According to r²SCAN, a nanosheet of ordered GaTe0.5Se0.5 (remark: doubtful) has an ionization energy of 5.71 eV. At the GGA-PBE level, the (001) facet of TiO2(B) (6.3 Å thick) shows an ionization energy of 6.87 eV. In experiments on TiO2 (P42/mnm), the ionisation energy is 7.57 eV (single crystal, (001) face, UPS work function plus XPS valence-band edge). At the PBE0@PBE level, the (0001) surface of β-Ge3N4 (space group P63/m) (6.2 Å film) shows an ionization energy of 7.39 eV. According to HSE, ordered InP0.5As0.5(11-20) surface (space group R3m) (6.4 Å thick) has an ionization energy of 5.44 eV. According to r²SCAN, a nanosheet of BN (space group P-6m2) (number of layers: 4) (remark: doubtful) has an ionization energy of 6.11 eV. At the PBE+D3(BJ) level, chalcopyrite ZnGeP2(110) surface (5.8 Å thick) shows an ionization energy of 5.40 eV. According to r²SCAN, HfSiC2(11-20) surface (space group R3m) (4.9 Å thick) has an ionization energy of 3.77 eV. At the HSE06@PBE level, a (100) film of SiO2 (about 13 Å thick) shows an ionization energy of 9.94 eV.